DFT results

β-NaFeO2-type MgSiN2 by Boltzmann equation in r2SCAN -> r2SCAN BTE coherent share of κ_lat at 300 K 0.53 %, max-to-min anisotropy ratio of the phonon thermal conductivity at 300 K from r²SCAN BTE calculations 1.14, smallest eigenvalue of the κL tensor at 300 K (r2SCAN-BTE) 53.60 W m-1 K-1, mean phonon Γ/ω at 300 K (r2SCAN BTE) 0.41 %, r2SCAN BTE lattice thermal conductivity at 300 K, averaged over x, y and z 58.31 W m-1 K-1 [experiment: thermal conductivity 23 W/(m K) (polycrystal, 300 K)]
(010)-oriented LiLa4AlO8 surface in Cmmm by r2SCAN -> surface energy 1.04 J/m^2
Fe13Co3 in Pm-3m by r2SCAN -> formation energy per atom -0.09 eV per atom
W3Al2Si4 in C2 by r2SCAN -> rms electron velocity at the Fermi level 3.29 10⁵ m/s, ħω_p,a 2.08 eV, plasma energy along the b direction 2.37 eV, plasma frequency ωp along c 3.68 eV
TbAgOS in P4/nmm by r2SCAN -> crystal density 7.61 g/cm³, E_hull (compound itself excluded from the hull) 62 meV/atom
InBrF2 in C2/m by HSE06+D3 -> computed bandgap energy 4.20 eV
cubic Laves phase SrRh2 by r2SCAN -> magnetic moment 0.18 μ_B/atom
Sr2Pb3O8 in C2/m by r2SCAN -> crystal density 7.20 g/cm³, E_hull (compound itself excluded from the hull) -2 meV/atom, cohesion energy 4.39 eV per atom
MgMoN2 in P6_3/mmc by full matrix elements in PBEsol, on HSE06's bands -> full-matrix-element electron mobility 170 cm²/Vs, μh from full matrix elements 600 cm²/Vs
Mo2SeS3 in P3m1 by vdW-DF-cx -> formation energy per atom -0.90 eV per atom
(110)-oriented Fe2TeO6 surface in P4_2/mnm by r2SCAN -> surface energy 1.00 J/m^2
Sr3Pd3Cd in Cmcm by r2SCAN -> lowest principal value of ρe-ph at 300 K from r2SCAN with any correction for spin-orbit interaction 18.09 uOhm cm